Computed values

Compound & Symmetry & Functional & Remark & Result & expt. \\
\hline
PtSn4 & P4/nbm & DFT-PBEsol & - & atomic volume 23 Å³/atom & PtSn4 (Ccce): volume = 23.39 Å³/atom (diffraction) \\
zinc-blende GaSb & F-43m & RPBE & without LO-TO splitting & highest-frequency Γ mode without LO–TO splitting 203 cm⁻¹ & highest zone-centre phonon = 225.6 cm⁻¹ (zinc blende, Raman scattering) \\
InHF2 & P4/mmm & DFT-PBE & - & atomic volume 17 Å³/atom & - \\
AlCu & R$\bar{3}$m, #166 & DFT-PBEsol & - & mean density of states in a window of roughly ±0.2 eV centred on E$_{F}$ 0.328 states/eV per atom; average Fermi velocity 9.272 10⁵ m/s & - \\